Calculated properties

When Cu4P3S4 [P-1] (-0.8% biaxial strain in the (001) plane) is calculated with r2SCAN, the calculated band gap is 1.3 eV.

When C4H12Br6O4Ta2 [P-1] (-3% biaxial strain in the (001) plane) is calculated with HSE06+D3, the calculated band gap is 3.6 eV.

We ran HSE06+D3 on monoclinic C₄H₆N₂S₃ [P2₁/c] and found that its calculated band gap is 3.7 eV.

When Y6As2Sb3Bi [C2/m] is calculated with HSE06, the calculated band gap is 0.0 eV.

We ran PBEsol on tetragonal AgKMnTe₂ [I4̄m2] and found that its calculated band gap is 1.1 eV.

We ran r2SCAN+SOC on trigonal Au₄Ga₃Bi₃ [P3m1] (biaxially strained by +1% in the (0001) plane) and found that its calculated band gap is 0.0 eV.

We ran HSE06+D3 on Ga7AlS8 [P3m1] (+1% biaxial strain in the (0001) plane) and found that its calculated band gap is 2.2 eV.

In experiments on LaSO (Cmce), the optical gap is 2.56 eV (the onset of absorption within the sulphur pairs, at an unstated temperature, by diffuse reflectance, on a powder). When LaSO [Cmce] is calculated with GW (G0W0 from r2SCAN), the calculated band gap is 3.1 eV.

When tetragonal TaRhAl₅ [P4/mmm] is calculated with AM05, the calculated band gap is 0.0 eV.

We ran r2SCAN on monoclinic LiBGeS₄ [C2] and found that its calculated band gap is 1.7 eV.

When GeSeTe [P3m1] is calculated with LDA, the calculated band gap is 0.0 eV.

We ran r2SCAN on tetragonal Co₃GaAl₂ [I4/mmm] (I4/mmm ordering, 67% unlike pairs) and found that its calculated band gap is 0.0 eV.

When Y2FeAl4Ge2 [I4/mmm] is calculated with r2SCAN, the calculated band gap is 0.0 eV.

We ran AM05 on Sc6ZnHgN2 [R32] and found that its calculated band gap is 0.0 eV.

When CoRuAg16 [C2/m] is calculated with HSE12s, the calculated band gap is 0.0 eV.

In the lab, Al0.2Ga0.8Sb (alloy, F-43m) shows a band gap of 0.94 eV (300 K, cast ingot, p-type 8.6e17 to 2.8e18 cm-3, optical). We ran PBEsol on Ga4AlSb5 [Cm] (remark: doubtful: it relaxed to a cell whose proportions differ from the given one's by over 8%) and found that its calculated band gap is 0.1 eV.

We ran PBEsol on B2 CoGa [Pm-3m] (+0.75% biaxial strain in the (111) plane) and found that its calculated band gap is 0.0 eV.

We ran HSEsol on rhombohedral Zr₅Al₂C₃ [R3̄m] and found that its calculated band gap is 0.0 eV.

When monoclinic Ti₂NbSiGe₅ [C2] is calculated with r2SCAN+SOC, the calculated band gap is 0.0 eV.

We ran optPBE-vdW on monoclinic LaBiO₂Te [P2₁/m] and found that its calculated band gap is 1.4 eV.

When tetragonal YV₂Al₄ [I4/mmm] is calculated with LDA, the calculated band gap is 0.0 eV.

We ran r2SCAN on hexagonal RhCo₃ [P6̄m2] and found that its calculated band gap is 0.0 eV.

We ran HSE06+D3 on rhombohedral Sb₂Se₂Te [R3̄m] (P = 1 GPa) and found that its calculated band gap is 0.6 eV.

As measured, C4H8N2O3 (P21) at ambient pressure has an optical gap of 4.95 eV (powder, 300 K, optical absorption onset). When C4H8N2O3 [P21] (at 3 GPa) is calculated with MVS, the calculated band gap is 4.9 eV.

When rhombohedral Sc₂FeCo₃ [R3̄m] (biaxially strained by +0.8% in the (0001) plane) is calculated with LDA, the calculated band gap is 0.0 eV.

When monoclinic C₁₂Cl₈N₄S₂ [C2/m] (P = 2 GPa) is calculated with HISS, the calculated band gap is 1.4 eV.

Experimentally, unstrained Pt0.5Ni0.5 (alloy, disordered fcc, Fm-3m) has a band gap of 0 eV (a metal, no gap). We ran PBEsol+DMFT on orthorhombic NiPt [Amm2] (+0.5% axial strain in the [001] direction) and found that its calculated band gap is 0.0 eV.

When monoclinic Sr₃Ga₂As₄ [C2/c] (biaxially strained by +1.6% in the (100) plane) is calculated with AM05, the calculated band gap is 0.7 eV.

We ran LDA on trigonal Zr₂Ni₁₂Si₇ [P3̄] and found that its calculated band gap is 0.0 eV.

We ran HSE06 on tetragonal ZnY₂Pd₃ [P4/mmm] and found that its calculated band gap is 0.0 eV.

When LiCdInTe2Se [Cm] is calculated with vdW-DF-cx, the calculated band gap is 1.2 eV.

When trigonal Sn₃SeTe₂ [P3m1] (P3m1 ordering, 33% unlike pairs) is calculated with LDA, the calculated band gap is 0.0 eV.